r2SCAN+U gives Fe₁₅ScO₂₄ (R3̄, rhombohedral) an average volume per atom of 10.6 Å³/atom. r²SCAN predicts that gallium (Ga) (Cmcm, orthorhombic) has an average volume per atom of 18.1 Å³/atom. In the lab, Ga (Cmcm) shows a volume of 18.68 Å³/atom (257 K, diffraction). r2SCAN+U gives RbLiFe₂O₄ (P2₁, monoclinic) an average volume per atom of 14.3 Å³/atom. r2SCAN+rVV10 predicts that vaterite-type yttrium borate (C2/c, monoclinic) has an average volume per atom of 10.8 Å³/atom. In the lab, YBO3 (Cmcm) shows a volume of 10.89 Å³/atom (diffraction). r2SCAN+rVV10 predicts that GeSb₂Se₅ (P2₁/m, monoclinic) has an average volume per atom of 26.8 Å³/atom. r2SCAN+rVV10 predicts that BiAsS₃ (Pnma, orthorhombic) has an average volume per atom of 24.8 Å³/atom. HSE gives MgNiFeRuO₆ (R3, rhombohedral) an average volume per atom of 10.2 Å³/atom. r2SCAN+U gives LaCu₆Ta₄Tc₄O₂₄ (P23, cubic) an average volume per atom of 11.1 Å³/atom.